DFT results

Formula; Space group; System; Method; Remark; Surface energy [J/m²]; measured
(10-10) Nb2N3 surface; P-3m1, trigonal; 5.2 Å thick film; LDA; doubtful: it includes the strain energy of another functional's geometry; 2.5; -
(110) rock salt titanium nitride surface; Fm-3m, cubic; 9.0 Å thick film; GGA-PBEsol; doubtful: it includes the strain energy of another functional's geometry; 2.9; -
(001) β-tin surface; -; 6.3 Å thick film; LDA; doubtful: it includes the strain energy of another functional's geometry; 0.5; Sn (I41/amd): mean surface energy 0.673 J/m² (at melting point, in vacuum, zero creep)
(001) bcc indium surface; -; 11.4 Å thick film; GGA-PBEsol; doubtful: it includes the strain energy of another functional's geometry; 0.5; In (I4/mmm): mean surface energy 0.63 J/m² (generally measured just below the melting point)
AlN; F-43m; (110) surface, 7.8 Å film; SCAN; doubtful: it includes the strain energy of another functional's geometry; 2.5; -
(110) rock salt yttrium nitride surface; -; 5.2 Å thick film; PET-OMat-S+D3(BJ) (machine-learned potential); -; 2.8; -
(11-20) AlInMgO4 surface; R3m, rhombohedral; 8.2 Å thick film; MACE-MPA-0 (machine-learned potential); -; 1.1; -
(111) L12 FeNi3 surface; -; 6.0 Å thick film; GGA-PBEsol; -; 2.4; -
(100) Al3In2P4As surface; Imm2, orthorhombic; 6.0 Å thick film; GGA-PBE; doubtful: it includes the strain energy of another functional's geometry; 0.8; -
hcp Cu; P63/mmc; (10-11) surface, 5.9 Å film; MEAM (force field); -; 1.3; Cu (Fm-3m): mean surface energy 1.65 J/m² (solid-vapor)
(10-10) hcp yttrium surface; -; 12.5 Å thick film; LDA; doubtful: it includes the strain energy of another functional's geometry; 1.1; -
Ti3MoN2; Imm2; (100) surface, 4.1 Å film; PET-OMat-S (machine-learned potential); -; 1.7; -
zinc-blende AlAs; F-43m; (110) surface, 18.1 Å film; GGA-PBEsol; -; 0.8; -
wurtzite MgTe; P63mc; (11-20) surface, 6.9 Å film; LDA; doubtful: it includes the strain energy of another functional's geometry; 0.5; -
Ge3SSeTe; P3m1; (11-20) surface, 4.0 Å film; MACE-MPA-0 (machine-learned potential); -; 0.1; -
manganese antimonide (MnSb); P63/mmc, hexagonal; (11-20) facet, 6.0 Å thick film; GGA-PBE; doubtful: it includes the strain energy of another functional's geometry; 1.1; -
bcc Fe; Im-3m; (110) surface, 17.7 Å film; GGA-PBEsol; -; 2.9; Fe (Im-3m): mean surface energy 2.475 J/m² (extrapolated to 0 K, from the liquid's surface tension)
(001) WTi surface; P21/m, monoclinic; 10.3 Å thick film; GGA-PBEsol; -; 2.5; -
HfTiO4; P2/c; (001) surface, 7.7 Å film; r²SCAN; -; 1.3; -
(100) orthorhombic zinc silicon nitride surface; -; 5.2 Å thick film; GGA-PBEsol; -; 1.9; -
(010) GaIn2P2As surface; Imm2, orthorhombic; 4.2 Å thick film; PBE+D3(BJ); doubtful: it includes the strain energy of another functional's geometry; 0.7; -
CoFe; Imma; (001) surface, 7.9 Å film; EAM (force field); -; 1.8; -
(110) Ni4PtFe5 surface; Pmmm, orthorhombic; 8.4 Å thick film; r²SCAN; doubtful: it includes the strain energy of another functional's geometry; 2.2; -
(110) InScN2 surface; P4/mmm, tetragonal; 4.5 Å thick film; PET-MAD-S 1.6 (machine-learned potential); -; 1.1; -